{"compound": "PdAsSe", "space_group": "P2₁3", "method": "r2SCAN", "a [Å]": 6.143, "theoretical density [g/cm3]": 7.459, "nearest-neighbor distance averaged over all atoms [Å]": 2.460, "shortest interatomic distance [Å]": 2.428, "lab value": "a = 6.092 Å; PdAsSe (kalungaite, Pa-3): density = 7.59 g/cm³ (calculated from X-ray cell, natural mineral)"}
{"compound": "Ta₂LuLaO₈", "space_group": "C2", "system": "neutral lanthanum on the tantalum site (site 1 of 2), 24-atom simulation cell", "method": "PBEsol", "net spin magnetization integrated over the cell [μ_B]": 1.999, "highest spin moment of any atom [μ_B]": 0.397}
{"compound": "ZrTiSe2S2", "space_group": "P3m1", "system": "P substituting for S (site 3 of 4), 1 in 12", "method": "GFN1-xTB (tight binding)", "density of states within about 0.4 eV of the Fermi energy [states/eV per atom]": 0.863}
{"compound": "cubic barium stannate", "method": "HSE06@PBE", "calculated widest band gap in the vicinity of the Fermi level [eV]": 2.090, "calculated electronic gap between occupied and empty levels [eV]": 2.090, "lab value": "band gap = 2.95 eV (cubic perovskite, single crystal, optical transmission)"}